DFT results

Formula, Space group, Case, Theory, Remark, Result, lab value
KMgNiO6I, P312, "+3.6% biaxial strain in the (0001) plane, other dimensions held", r²SCAN, doubtful, hole effective mass m_h* harmonically averaged over directions 4.097 m₀, -
ordered CdSe0.2Te0.8, I4/mmm, -, revTPSS, -, calculated bandgap energy 0.0 eV, "CdSe0.2Te0.8 (alloy, F-43m): band gap = 1.43 eV (photoluminescence)"
ordered Sn0.4Si0.6, Cm, +2% biaxial strain in the (001) plane, GGA-PBEsol, -, strain energy 7.265 meV atom⁻¹; half-trace of the in-plane stress tensor (compression negative) 2.244 GPa, -
NiPSe3, R3, -1.5% biaxial strain in the (0001) plane, rev-vdW-DF2, doubtful: the gap is so narrow that the bands may be inverted, hole effective mass m_h* harmonically averaged over directions 0.853 m₀, -
Ge2Sb2Te5 (GST), P-1, P-1 order with 50% unlike pairs, r2SCAN+rVV10, doubtful: it includes the strain energy of another functional's geometry, ΔE vs. Cm order -3.574 meV atom⁻¹, -
Sn2CGe, P3m1, -, DFT-LDA, doubtful, DOS within ~0.2 eV of E_F 0.209 states/eV per atom; ⟨v_F⟩ 4.266 10⁵ m/s, -
natisite-type lithium titanium silicate, -, "+1.5% biaxial strain in the (001) plane, other dimensions held", GGA-PBEsol, -, lowest ω_opt(Γ) (< 0 if imaginary) -49.40 cm^-1; ⟨ε_∞⟩ 3.589; direction-averaged n(0) 1.894; optical anisotropy Δn (n_e − n_o) -0.071, -
In2SeS, -, "sheet, +4.8% uniaxial strain along a shortest lattice vector, other dimensions held", HSE06@PBE, doubtful, conduction band minimum below the vacuum level 4.7 eV, -
InGaAlSb3, P3m1, -3.6% biaxial strain in the (0001) plane, PET-OMat-S+D3(BJ) (machine-learned potential), -, mean atomic volume 29 Å3/atom, -
ZrTa4C5, C2/m, -, GGA-PBEsol, -, DOS within ~0.2 eV of E_F 0.284 states/eV per atom, -
KLi2BN2, I4/mmm, -, GW (G0W0 from PBE), -, calculated minimum direct band gap 5.849 eV, -
ZrS2 (zirconium disulfide), -, "nanosheet, -1.5% biaxial strain in its plane", GFN1-xTB (tight binding), -, lowest ω_opt(Γ) (< 0 if imaginary) 175.7 cm^-1, -
zinc-blende GaAs, F-43m, -, PET-OMat-S (machine-learned potential), -, calculated Vickers hardness (empirical relation) 5.789 GPa; longitudinal sound velocity v_l (polycrystalline) 4.674 km s⁻¹; transverse acoustic velocity v_T in polycrystalline form 2.758 km s⁻¹; Debye characteristic temperature from elastic data 316.2 K, "microindentation hardness = 721 kgf/mm² (zinc blende, 20 g load, PMT-3 microhardness tester), longitudinal speed of sound = 5.24 km/s, transverse speed of sound = 3.35 km/s (single crystal, 300 K, piezoelectrically active shear mode), Debye temperature = 344 K (zincblende, 300 K)"
2H-aluminum nitride, -, +2.4% biaxial strain in the (0001) plane, PBE+D4, without LO-TO splitting, highest phonon wavenumber at q = 0 (without LO–TO splitting) 709 cm^-1, "AlN (F-43m): highest zone-centre phonon = 646 cm⁻¹ (film, infrared spectroscopic ellipsometry)"
Si (silicon), Cmcm, -, SCC-DFTB (tight binding), "doubtful: the k-mesh, or the interpolation on it, may be too coarse", DOS within ~0.4 eV of E_F 0.462 states/eV per atom, -
Sr2TiHfO6, P4/mmm, at 3 GPa, GGA-PBE, -, relative volume change -1.751 %, -